At the r2SCAN+rVV10 level, PdN₂O₆ (space group P2₁/c, #14) shows a volume of 11.7 Å³/atom.
At the DFT (PBEsol) level, CdHg3Se4 (space group I-42m) shows a lattice constant a of 6.131 Å, a lattice constant c of 12.27 Å, a density of 7.418 g/cm³, a mean distance to the nearest neighbour of 2.649 Å and a mean distance from Hg to its 4 nearest neighbours of 2.660 Å.
According to r2SCAN+SOC, TiV3Mo4Pd4 (space group I4mm) has a volume of 14.8 Å³/atom.
According to hybrid DFT (HSE06), Rh₂MgSrGe₂ (space group P4mm, #99) has a density of states within about 0.4 eV of the Fermi level of 0.305 states/eV per atom.
At the DFT (r2SCAN) level, boron at the nitrogen position in antiperovskite PtCr₃N (site fraction 1/8) shows a density of states within about 0.4 eV of the Fermi level of 0.871 states/eV per atom, a spin polarisation near the Fermi level of 57.01 % and a largest spin moment on one atom of 2.086 μB.
According to DFT (PBEsol), Hf substituting for Nb (site 3 of 3) in Nb5V (space group C2/m) (1 in 20) has a substitution energy of 0.33 eV.
According to DFT (r2SCAN), a neutral gallium vacancy defect (site 1 of 4) in Ga₁₀AgLa₂ (space group C2/m, #12) (26 atoms per supercell) has a mean outward shift of the defect site's first shell of neighbours of -0.112 Å and a largest shift of a host atom of 0.112 Å.
At the DFT (r2SCAN) level, Cu substituting for Co in MnCo2Sn (space group Fm-3m) (1 in 16) shows a density of states within about 0.4 eV of the Fermi level of 0.423 states/eV per atom, a spin polarisation near the Fermi level of 11.50 % and a largest spin moment on one atom of 3.534 μB.
According to rVV10, a sheet of Zr3VS8 (space group R-3m) (1 layer) has an energy of formation of -1.38 eV/atom.
According to SevenNet-0 (machine-learned potential), NiTiSi (space group P6̄2m, #189) has a bulk modulus of 179 GPa.
At the DFT (PBEsol) level, the (100) surface of Rh₃W (space group Pmmn, #59) (6.5 Å thick film) shows a density of states within about 0.2 eV of the Fermi level of 1.267 states/eV per atom.
According to DFT (r2SCAN), the (112̄0) surface of CuBaSi (space group P6̄m2, #187) (12.3 Å thick film) has a work function of 2.89 eV.
At the DFT (LDA) level, the (112̄0) surface of germanium monosulfide (space group R3m, #160) (5.6 Å thick film) shows a computed band gap of 0.75 eV. Experiment gives bulk GeS (orthorhombic) a band gap of 1.6 eV (indirect).
According to rVV10, I substituting for Te in 1T-SiTe2 (space group P-3m1) (1 in 36) has a substitution energy of -0.87 eV.
According to DFT (r2SCAN), the (101̄1) surface of dihafnium sulfide (space group P6₃/mmc, #194) (11.2 Å thick film) has a work function of 4.11 eV.
According to hybrid DFT (HSE06), the (11-20) surface of IrAg2CuAl4 (space group P3m1) (8.4 Å film) (remark: doubtful: it includes the strain energy of another functional's geometry) has a surface energy of 1.29 J/m2.
According to hybrid DFT (HSE06), tin at the antimony position (site 6 of 8) in ordered In₀.₇₅Ga₀.₂₅Sb (space group Cm, #8) (site fraction 1/24) has a substitution energy of 1.03 eV.
At the PET-OMat-S (machine-learned potential) level, Al₄MgSr (space group P6/mmm, #191) (remark: without LO-TO splitting) shows a top optical phonon of 306 cm-1.
At the DFT (r2SCAN) level, neutral antisite scandium on the zinc sublattice in GaZn₂Sc₃ (space group P4/mmm, #123) (24 atoms per supercell) shows a mean outward shift of the defect site's first shell of neighbours of 0.100 Å and a largest shift of a host atom of 0.128 Å.
At the DFT (PBEsol) level, bromine at the iodine position in a sheet of PtAcI (12.5% Br doping) shows an electron affinity of 3.98 eV.
At the MS0 level, tungsten at the niobium position (next to 8 Mn and 6 Nb) in RuMn₂Nb₃ (space group P4/mmm, #123) (site fraction 1/12) shows a density of states within about 0.4 eV of the Fermi level of 0.644 states/eV per atom.
According to DFT (r2SCAN), a neutral Se vacancy (next to 2 Ag and 1 Se) in CsAgSe4 (space group P212121) (24-atom cell, from the pure elements) has a defect formation energy of 0.64 eV.
At the r2SCAN+rVV10 level, the (101̄0) surface of In₂AgNi₂ (space group P3̄m1, #164) (11.2 Å thick film) (remark: doubtful: it includes the strain energy of another functional's geometry) shows a surface energy of 1.61 J/m2.
According to MACE-MPA-0 (machine-learned potential), palladium at the platinum position in PtV₇ (space group Im3̄m, #229) (site fraction 1/4) has a substitution energy of 1.01 eV.
At the DFT (PBEsol) level, Sb substituting for Se (4-fold site) in CaY2Se4 (space group P2/m) (1 in 16) (remark: doubtful) shows a net spin moment of the cell of 0.164 μB and a largest spin moment on one atom of 0.059 μB.
According to HSEsol, Ga2Ti2O7 (space group P21/c) has a computed smallest direct gap of 5.188 eV and a hole mass (harmonic mean over directions) of 1.632 m_e.
At the DFT (PBEsol) level, the (100) surface of IrTiSc (space group Pnma, #62) (9.7 Å thick film) shows a computed band gap of 0.00 eV.
According to hybrid DFT (HSE06), AuBa₂P (space group R3̄m, #166) has a volume of 37.6 Å³/atom.
At the DFT (LDA) level, a (100) surface slab of Y₂MgS₃ (≈8-Å-thick layer, film plane {110} in the underlying cubic frame, outermost Y exchanged for La) shows a work function of 2.55 eV.
At the DFT (PBEsol) level, the (001) surface of Zr₅Te₄ (space group I4/m, #87) (7.6 Å thick film) shows a surface energy of 1.34 J/m2.
According to DFT (r2SCAN), cobalt at the mercury position in orthorhombic mercury(II) oxide (site fraction 1/16) has a computed widest gap near the Fermi level of 0.405 eV and a computed gap between filled and empty levels of 0.405 eV. As measured, undoped HgO (Pnma) has a band gap of 2.19 eV (powder, photoconductivity).
At the SCAN+rVV10 level, In substituting for Nb in fergusonite LaNbO4 (space group C2/c) (1 in 4) shows a net spin moment of the cell of 2 μB and a largest spin moment on one atom of 0.662 μB.